Calculated properties

rhombohedral Ir2AgCu3Al2 (space group R3m) / mBEEF / average DOS within approximately ±0.2 eV of the Fermi level: 0.418 states/eV per atom
orthorhombic carbon dioxide (CO2) (space group Pnma) / r²SCAN+rVV10 / mean atomic volume: 14 Å^3/atom [experiment: CO2 (Pa-3): volume 14.82 Å³/atom (150 K, diffraction)]
RhNi3 (space group Pmmn) / r2SCAN / lowest zone-center optical phonon frequency (negative if imaginary): 122.0 1/cm
orthorhombic oxygen difluoride (OF2) (space group Pnma) / HSE06+D3(BJ) / calculated Eg^dir: 5.438 eV